Calculated properties

Ca3NiReSe7 (space group I4mm) by DFT-PBEsol => volume 22.7 Å³ per atom
Zr$_{5}$Hf$_{2}$N$_{7}$ (space group C2/m, no. 12), biaxially strained by +2.4% in the (010) plane by DFT-PBE => volume 12.5 Å³ per atom
VErO$_{4}$ (space group I-4m2, no. 119) by DFT-PBE => volume 13.6 Å³ per atom; vs measured: VErO4 (I41/amd): volume 13.17 Å³/atom (diffraction)
KLuS2 (space group R-3m), +1.5% biaxial strain in the (10-10) plane by DFT-PBEsol => volume 24.5 Å³ per atom; vs measured: unstrained KLuS2 (R-3m): volume 24.61 Å³/atom (301 K, diffraction)
NbVNaKO$_{6}$ (space group Pmmm, no. 47) by DFT-PBE => volume 11.9 Å³ per atom
Janus SnSSe (space group P3m1, no. 156) by PBE+D3(BJ) => volume 23.9 Å³ per atom
HfTi2V2N5 (space group R3m), -1.6% biaxial strain in the (0001) plane by GFN1-xTB (tight binding) (remark: doubtful: it relaxed to a cell whose proportions differ from the given one's by over 8%) => volume 8.6 Å³ per atom
GaS (space group P6$_{3}$mc, no. 186) by r2SCAN+rVV10 => volume 21.6 Å³ per atom; vs measured: GaS (P63/mmc): volume 21.57 Å³/atom (diffraction)
Ge5Si3 (space group P3m1) by PET-MAD-S 1.6 (machine-learned potential) => volume 21.8 Å³ per atom
Sn$_{3}$Cu$_{2}$AuNi$_{6}$ (space group Immm, no. 71) by MACE-MPA-0 (machine-learned potential) => volume 13.9 Å³ per atom
Al$_{2}$Mo (space group I4$_{1}$/amd, no. 141) by DFT-PBE => volume 15.2 Å³ per atom
Cd$_{3}$HgS$_{2}$Se$_{2}$ (space group P3m1, no. 156) by DFT-PBEsol => volume 26.7 Å³ per atom
CsMgBr3 (space group P63/mmc, #194) by PET-OMat-S (machine-learned potential) => volume 35.1 Å³ per atom
CoNiIn2 (space group P4/mmm), -1.6% biaxial strain in the (001) plane by MACE-MPA-0 (machine-learned potential) => volume 15.3 Å³ per atom
ZrW3Si4 (space group Pmm2) by DFT-PBEsol => volume 15.3 Å³ per atom
zinc-blende TiC (space group F-43m, no. 216) by MS2 => volume 13.1 Å³ per atom; vs measured: TiC (Fm-3m): volume 10.13 Å³/atom (diffraction)
CrB-type CaSi, uniaxial [010] strain of -2% by DFT-PBE => volume 23.6 Å³ per atom; vs measured: unstrained CaSi (Cmcm): volume 24.22 Å³/atom (diffraction)
AlBAs2 (space group P-6m2) by PBE+D3(BJ) => volume 25.1 Å³ per atom
Cu (space group Fm-3m, no. 225), biaxially strained by +1% in the (001) plane by DFT-PBEsol => volume 11.4 Å³ per atom; vs measured: unstrained Cu (Fm-3m): volume 11.49 Å³/atom (180 K, diffraction)
Mo2SSe3 (space group P3m1) by GFN1-xTB (tight binding) (remark: doubtful: it relaxed to a cell whose proportions differ from the given one's by over 8%) => volume 19.6 Å³ per atom
Nb$_{3}$TaC$_{2}$N$_{2}$ (space group C2/m, no. 12), biaxially strained by +4.5% in the (100) plane by DFT-PBE => volume 11.6 Å³ per atom
anti-Ruddlesden-Popper Ba$_{4}$Sb$_{2}$O, uniaxial [110] strain of +3% by MACE-MPA-0 (machine-learned potential) => volume 37.8 Å³ per atom; vs measured: unstrained Ba4Sb2O (I4/mmm): volume 33.55 Å³/atom (diffraction)
Co$_{3}$Fe$_{3}$S$_{8}$ (space group R-3m, no. 166), biaxially strained by +3% in the (0001) plane by DFT-PBE (remark: doubtful) => volume 15.0 Å³ per atom
Ni$_{3}$CoGeSi$_{3}$ (space group Pm, no. 6) by GFN1-xTB (tight binding) (remark: doubtful: it relaxed to a cell whose proportions differ from the given one's by over 8%) => volume 13.2 Å³ per atom